DFT results

hybrid DFT (HSE06) gives Ni4SiGe [Imma] a volume of 11.6 Å³/atom.
AM05 predicts that BaLiSi [P63/mmc] has a volume of 27.7 Å³/atom.
SG4 gives Zn₃InAl [P6₃mc, hexagonal] a volume of 17.0 Å³/atom.
DFT (r2SCAN) predicts that TiPdAu [I4mm, tetragonal] (-1% biaxial strain in the (110) plane) has a volume of 15.7 Å³/atom.
DFT (r2SCAN) predicts that Tl₃H₂F [Immm, orthorhombic] (at 1.5 GPa) has a volume of 19.2 Å³/atom.
SevenNet-0 (machine-learned potential) predicts that Na₃HF₂ [Immm, orthorhombic] (+1.6% uniaxial strain along [001]) has a volume of 13.4 Å³/atom.
DFT (r2SCAN) gives Zn₂GeO₄ [I4̄2m, tetragonal] a volume of 13.1 Å³/atom. As measured, Zn2GeO4 (R-3) has a volume of 13.41 Å³/atom (diffraction).
DFT (PBEsol) predicts that LiVOsPb [F-43m] has a volume of 15.3 Å³/atom.